HSE06 gives triclinic BiSbCl4 (space group P1) a calculated E_g of 2.02 eV.
HSE06 gives tetragonal WZnCa2N4 (space group I-4) a calculated E_g of 3.92 eV.
HSE06 predicts that tetragonal Pb3O4H2 (space group P-42_1c) has a calculated E_g of 3.70 eV.
HSE06 gives hexagonal HgSrO2 (space group P6_3/mmc) a calculated E_g of 4.03 eV.
r2SCAN gives tetragonal VMnN2 (space group P4/mmm) a calculated E_g of 0.00 eV.
DD-r2SCANH with spin-orbit coupling predicts that rhombohedral silver niobium oxide (AgNbO3) (space group R3c) has a calculated E_g of 3.69 eV. In experiments on AgNbO3 (phase not stated), the band gap is 2.8 eV (approximate).
HSE06 predicts that NaInBr2 (space group P4/mmm) has a calculated E_g of 1.34 eV.
G0W0 with spin-orbit coupling gives perovskite ZrLaO2N a calculated E_g of 3.05 eV. Experiment gives it a band gap of 2.8 eV.
r2SCAN gives orthorhombic AlZnRbP2 (space group Pnma) a calculated E_g of 1.10 eV.
DD-RSH-CAM gives K2LiAlP2 (space group Ibam) a calculated E_g of 3.16 eV.
HSE06 gives cubic ordered Cd0.75Zn0.25Se (space group P-43m) a calculated E_g of 1.70 eV.
HSE06 gives trigonal bismuth sulfide iodide (BiSI) (space group P3m1) a calculated E_g of 2.48 eV. In experiments on BiSI (Pnma), the band gap is 1.51 eV (powder, diffuse reflectance).
DD-r2SCANH with spin-orbit coupling gives orthorhombic Rb2SbCl2F3 (space group Cmc2_1) a calculated E_g of 7.34 eV.
HSE06 gives tetragonal ThLa2O4Te (space group P4/mmm) a calculated E_g of 2.74 eV.
HSE06 predicts that hexagonal K4Po3 (space group P6_3/mmc) has a calculated E_g of 1.36 eV.
r2SCAN predicts that hexagonal CdBaSi (space group P6_3/mmc) has a calculated E_g of 0.00 eV.
HSE06 gives rhombohedral BiBa2SbO6 (space group R-3) a calculated E_g of 2.87 eV.
HSE06 predicts that Ag2HgSnTe4 (space group I-4) has a calculated E_g of 0.50 eV.
HSE06 predicts that LiWO3(OH)·H2O (space group P21) has a calculated E_g of 3.93 eV.
HSE06 predicts that Hg4B4O8·H2O (space group C2) has a calculated E_g of 4.31 eV.
HSE06 predicts that triclinic Sc3La5O12 (space group P-1) has a calculated E_g of 5.59 eV.
r2SCAN+rVV10 gives monoclinic Cr2PbS4 (space group P2/m) a calculated E_g of 0.27 eV.
HSE06 predicts that cubic Al4Rb3SbBr12 (space group I23) has a calculated E_g of 4.66 eV.
r2SCAN gives monoclinic V4Rb2O11 (space group P2) a calculated E_g of 2.59 eV.
G0W0 with spin-orbit coupling gives tetragonal Ba2Na2OTe2 (space group I4/mmm) a calculated E_g of 3.03 eV.
HSE06 gives hexagonal BiAuBa (space group P6_3/mmc) a calculated E_g of 0.00 eV.
HSE06 gives BeSe (space group P63/mmc) a calculated E_g of 1.07 eV. Experimentally, BeSe (F-43m) has a band gap of 4.0 eV.
HSE06 gives tetragonal ZnNdSbO (space group P4/nmm) (remark: 4f levels left out) a calculated E_g of 0.85 eV.
HSE06 gives monoclinic dilithium molybdate (Li2MoO4) (space group C2/c) a calculated E_g of 4.55 eV.
HSE06 predicts that tetragonal BeCaB2O5 (space group I-4) has a calculated E_g of 5.86 eV.
DD-r2SCANH with spin-orbit coupling predicts that monoclinic Cr3Tl2RbO12 (space group C2/m) has a calculated E_g of 3.79 eV.
HSE06 predicts that cubic Mg2SrF6 (space group Fm-3m) has a calculated E_g of 9.25 eV.